DFT results

Task: estimate the r2SCAN meta-GGA result for Mg2Sc2Ti in I4/mmm (+1.5% shear strain between [001] and [110]).
Answer: theoretical VBM–CBM gap 0.00 eV

Q: What does r2SCAN meta-GGA give for tetragonal TaNbWMo in P4mm?
A: The theoretical VBM–CBM gap is 0.00 eV.

Q: What does HSE06 hybrid DFT give for trigonal Ti$_{3}$O in P$\bar{3}$1c?
A: The theoretical VBM–CBM gap is 0.00 eV.

Task: estimate the r2SCAN meta-GGA result for orthorhombic La$_{2}$Ni$_{2}$Au in Cmmm (-0.8% isotropic strain within the (001) plane).
Answer: theoretical VBM–CBM gap 0.00 eV

Task: estimate the GW (G₀W₀@PBEsol) result for rhombohedral B$_{2}$PAs in R3m (+2.4% biaxial strain in (10$\bar{1}$0), no Poisson relaxation).
Answer: theoretical VBM–CBM gap 1.52 eV

Q: What does evGW0@r2SCAN give for C17H10FN3O2 in P-1?
A: The theoretical VBM–CBM gap is 4.35 eV.

Q: What does GW (G₀W₀@r2SCAN) give for monoclinic Ta$_{3}$NbO$_{10}$ in Cm (-1.6% isotropic strain within the (001) plane)?
A: The theoretical VBM–CBM gap is 3.77 eV.

When SnO2 (Pbcn) is measured, the band gap is 3.74 eV (film, optical transmission).
Q: What does HSE06 hybrid DFT give for columbite-type tin(IV) oxide (-1.5% isotropic strain within the (100) plane)?
A: The theoretical VBM–CBM gap is 3.19 eV.